Q: What does GFN1-xTB (tight binding) give for trigonal carborundum (SiC) (space group P3m1, No. 156) (+3% strain applied along the [0001] axis)?
A: The mean atomic volume is 11.5 Å³ per atom.
Experiment gives unstrained SiC (24-layer polytype, R3m) a volume of 10.37 Å³/atom (diffraction).

Task: estimate the PBEsol result for HfGeO4 (space group P-421m) (+1.2% biaxial strain in the (001) plane).
Answer: mean atomic volume 11.1 Å³ per atom
Measurements on unstrained HfGeO4 (I41/a) find a volume of 10.34 Å³/atom (diffraction).

Task: estimate the PBEsol result for orthorhombic TiPtSiGe (space group Pmc2₁, No. 26) (remark: doubtful: it relaxed to a cell whose proportions differ from the given one's by over 8%).
Answer: mean atomic volume 15.5 Å³ per atom

Task: estimate the PET-OMAD-S (machine-learned potential) result for L12 Pd3Au (space group Pm-3m).
Answer: mean atomic volume 15.1 Å³ per atom

Q: What does MACE-MPA-0 (machine-learned potential) give for orthorhombic AuSn₈Sb (space group C222, No. 21) (P = 8 GPa)?
A: The mean atomic volume is 24.9 Å³ per atom.

Task: estimate the PBE result for orthorhombic NaLaRu₂O₆ (space group Amm2, No. 38) (+1% (001) biaxial strain).
Answer: mean atomic volume 12.1 Å³ per atom

Task: estimate the SevenNet-l3i5 (machine-learned potential) result for wurtzite AlN (space group P63mc) (-1.5% uniaxial strain along [11-20]).
Answer: mean atomic volume 10.5 Å³ per atom
Experimentally, unstrained AlN (P63mc) has a volume of 10.43 Å³/atom (diffraction).

Q: What does PBEsol give for V2GeO4F2 (space group Pnma) (-2% biaxial strain in the (100) plane)?
A: The mean atomic volume is 11.0 Å³ per atom.
In experiments on unstrained V2GeO4F2 (Pnma), the volume is 11.33 Å³/atom (diffraction).

Q: What does PBEsol give for rhombohedral InGaPAs (space group R3m, No. 160)?
A: The mean atomic volume is 24.1 Å³ per atom.

Task: estimate the PET-OMat-S (machine-learned potential) result for NaCl-type lithium iodide (P = 4 GPa).
Answer: mean atomic volume 23.5 Å³ per atom
As measured, LiI (Fm-3m) at ambient pressure has a volume of 27.00 Å³/atom (diffraction).

Task: estimate the PBEsol result for MoP (space group P-6m2) (-1.6% uniaxial strain along [0001]).
Answer: mean atomic volume 14.2 Å³ per atom
Measurements on unstrained MoP (P-6m2) find a volume of 14.35 Å³/atom (diffraction).

Q: What does PBE+D3(BJ) give for hexagonal MoVS₄ (space group P6̄m2, No. 187) (+2% strain applied along the [11̄00] axis)?
A: The mean atomic volume is 17.1 Å³ per atom.

Task: estimate the r2SCAN result for monoclinic Hf₃Si₃N₈ (space group C2, No. 5).
Answer: mean atomic volume 11.6 Å³ per atom

Q: What does rVV10 give for ZnAl2P2I2 (space group R3m) (at 2 GPa)?
A: The mean atomic volume is 25.9 Å³ per atom.

Q: What does LDA give for tetragonal CuGaSi (space group P4/nmm, No. 129) (-1.5% (001) biaxial strain)?
A: The mean atomic volume is 15.1 Å³ per atom.

Task: estimate the PET-OMat-S+D3(BJ) (machine-learned potential) result for rhombohedral ordered GaSe₀.₇₅S₀.₂₅ (space group R3m, No. 160) (-0.8% (0001) biaxial strain).
Answer: mean atomic volume 23.4 Å³ per atom

Q: What does PBE give for ZrCd2 (space group I4/mmm)?
A: The mean atomic volume is 21.5 Å³ per atom.

Task: estimate the PET-OMat-S (machine-learned potential) result for tetragonal BST 50/50 (BaSrTi₂O₆) (space group P4/mmm, No. 123) (+0.75% (100) biaxial strain).
Answer: mean atomic volume 12.8 Å³ per atom

Task: estimate the PET-OMat-S (machine-learned potential) result for orthorhombic Sb₂WO₆ (space group Aea2, No. 41) (+2% (010) biaxial strain) (remark: doubtful: it relaxed to a cell whose proportions differ from the given one's by over 8%).
Answer: mean atomic volume 14.8 Å³ per atom
As measured, unstrained Sb2WO6 (P-1) has a volume of 14.04 Å³/atom (295 K, diffraction).

Task: estimate the PET-MAD-S 1.6 (machine-learned potential) result for hexagonal W₆ZnSiSe₆ (space group P6̄, No. 174) (+0.75% strain applied along the [0001] axis).
Answer: mean atomic volume 19.1 Å³ per atom

Task: estimate the PBEsol result for tetragonal Ba₂TiSnO₆ (space group P4/mmm, No. 123) (+1% strain applied along the [100] axis).
Answer: mean atomic volume 13.5 Å³ per atom

Q: What does PET-MAD-S 1.6 (machine-learned potential) give for tetragonal ordered Si₁.₅Ge₀.₅C (space group I4̄m2, No. 119)?
A: The mean atomic volume is 13.1 Å³ per atom.

Q: What does PET-OMAD-S (machine-learned potential) give for monoclinic MgCd₂ZnTe₄ (space group Pm, No. 6) (P = 3 GPa)?
A: The mean atomic volume is 30.4 Å³ per atom.

Task: estimate the PBE result for monoclinic ordered Nb₀.₅Ta₀.₅W (space group P2/m, No. 10) (-1.6% (001) biaxial strain).
Answer: mean atomic volume 16.8 Å³ per atom

Task: estimate the PET-OMat-S (machine-learned potential) result for tetragonal rutile vanadium(IV) oxide (remark: doubtful: it relaxed to a cell whose proportions differ from the given one's by over 8%).
Answer: mean atomic volume 10.3 Å³ per atom
Experimentally, it has a volume of 9.77 Å³/atom (diffraction).

Q: What does PET-OMat-S (machine-learned potential) give for Ni2NCl (space group P-4m2)?
A: The mean atomic volume is 13.4 Å³ per atom.

Q: What does PBE give for rhombohedral Ga₂Al₅P₂As₅ (space group R3m, No. 160) (-4.5% strain applied along the [11̄00] axis)?
A: The mean atomic volume is 22.3 Å³ per atom.

Task: estimate the PBE result for CsCl-type CoSi (space group Pm-3m).
Answer: mean atomic volume 10.8 Å³ per atom

Task: estimate the PBEsol result for L12 YPd₃ (space group Pm3̄m, No. 221).
Answer: mean atomic volume 16.7 Å³ per atom
Experimentally, it has a volume of 16.89 Å³/atom (diffraction).

Q: What does PET-OMAD-S (machine-learned potential) give for W2MoSi6 (space group C222) (+2% biaxial strain in the (001) plane)?
A: The mean atomic volume is 13.6 Å³ per atom.

Q: What does SevenNet-0 (machine-learned potential) give for hexagonal lanthanum trichloride (space group P6₃/m, No. 176)?
A: The mean atomic volume is 27.4 Å³ per atom.

Task: estimate the LDA result for monoclinic Al₂B₃N₄As (space group Cm, No. 8) (P = 4.5 GPa).
Answer: mean atomic volume 10.4 Å³ per atom